DFT results

* Ca2NiO6Sb [Fm-3m, cubic]: TM volume 12 Å³/atom
* GePbTe4 [I422, tetragonal], under biaxial strain of +0.5% in the (001) plane: r²SCAN lowest optical phonon at the zone centre (negative if imaginary) -114.5 cm⁻¹
* C2Nb3Si2V [P3m1, trigonal]: r²SCAN density 6.416 g/cm³, mean distance to the nearest neighbour 2.271 Å, lattice constant a 3.167 Å, lattice constant c 12.21 Å, mean distance from the Si site to its 12 nearest neighbours 2.894 Å
* GeLi2SSe2 [Imm2, orthorhombic]: PBEsol formation energy -0.8 eV/atom
* AgAsMg [P4/nmm, tetragonal]: rMS-RPBEl volume 19 Å³/atom; vs experiment: AgAsMg (F-43m): volume = 20.25 Å³/atom (diffraction)
* Cd3Mg2S4Se [R3m, rhombohedral]: HSE06 volume 25 Å³/atom
* AlGaW4 [Cmmm, orthorhombic]: r²SCAN calculated band gap 0.0 eV
* BiCaO3 [R3, rhombohedral]: r2SCAN+D3(BJ)-ATM formation energy -2.1 eV/atom
* ZnAsTe [Pmn21]: PBEsol volume 23 Å³/atom
* Au6Sn2BiSb3 [Amm2]: PBEsol formation energy -0.1 eV/atom
* Al3Ge3Ni4Pt2 [I4/mmm, tetragonal]: MS-B86bl volume 13 Å³/atom
* Ni2RuV [P4/mmm, tetragonal]: PBEsol elastic Debye temperature 539.9 K
* S2Sb2Se [R-3m, rhombohedral], external pressure of 4.5 GPa: optPBE-vdW (remark: without LO-TO splitting) highest zone-center phonon frequency 285 cm-1
* Li2Se3Si [Imm2, orthorhombic], cell parameters taken from Li2GeSe3: r²SCAN lowest optical phonon at the zone centre (negative if imaginary) 61.13 cm⁻¹
* Ca4Zr3PbO12 [Im-3m]: MACE-MPA-0 (machine-learned potential) shear modulus (Hill average) 70.92 GPa, Young's modulus (Hill average) 183.9 GPa, elastic constant C11 298.1 GPa, elastic constant C12 77.35 GPa, elastic constant C44 52.35 GPa, Poisson's ratio (Hill average) 0.297
* α-calcium fluoride, -1% uniaxial strain parallel to [110]: WC energy relative to the unstrained cell 0.418 meV/atom, uniaxial stress, positive in tension -0.991 GPa
* Ni2AuGa [Fm-3m]: AM05 volume 13 Å³/atom
* TiAg2In [P4mm]: HSE06 calculated band gap 0.0 eV
* AlF6La [Fm-3m, cubic]: evGW@r2SCAN calculated band gap 12.3 eV
* Br2LiRb [Immm, orthorhombic], external pressure of 3 GPa: DD-RSH-CAM calculated smallest direct gap 7.379 eV
* BaSb2O6 (barium antimonate) [Pbam, orthorhombic]: HSE06 lowest optical phonon at the zone centre (negative if imaginary) 67.46 cm⁻¹
* Ga2MgTe4 [I-4, tetragonal]: PET-OMat-S (machine-learned potential) shear modulus (Hill average) 15.34 GPa, Young's modulus (Hill average) 38.31 GPa, elastic constant C11 37.71 GPa, elastic constant C12 15.68 GPa, elastic constant C13 20.73 GPa, elastic constant C33 40.01 GPa
* Ge3PbSi3Sn [Pm, monoclinic]: r²SCAN mean distance from Sn to its 4 nearest neighbours 2.632 Å, mean distance from Pb to its 4 nearest neighbours 2.707 Å
* Ba2AuTlO4 [P4/mmm]: SCAN density of states within about 0.2 eV of the Fermi level 0.035 states/eV per atom
* AlGa3N3Sb [Cm, monoclinic], under biaxial strain of -2.4% in the (001) plane: HSE06 (remark: doubtful) calculated band gap 0.2 eV
* AlCuInLiTe4 [I-4, tetragonal]: BEEF-vdW volume 31 Å³/atom
* HfMoNiSi2 [I-4m2, tetragonal]: GAM (remark: without LO-TO splitting) highest zone-center phonon frequency 599 cm-1
* Mo2Nb2W [I4/mmm, tetragonal]: HSE03 calculated band gap 0.0 eV
* Mg2RaS2Se [Immm, orthorhombic]: TASK mean electron effective mass 0.43 m_e
* CaRuN [P42/mmc]: r²SCAN volume 16 Å³/atom
* Rb2Cs2OBr2 [I4/mmm]: WC (remark: doubtful: it includes the strain energy of another functional's geometry) formation energy -1.5 eV/atom
* Al2RhRu2Ti [Cmmm, orthorhombic]: HSE06 lowest optical phonon at the zone centre (negative if imaginary) 142.4 cm⁻¹